[r2SCAN] stannite CdCu₂GeTe₄, at 1 GPa: V/N = 28.1 Å³/atom
[PBEsol] rock-salt InAs in Fm-3m: V/N = 22.5 Å³/atom; vs experiment: InAs (F-43m): volume 27.79 Å³/atom (diffraction)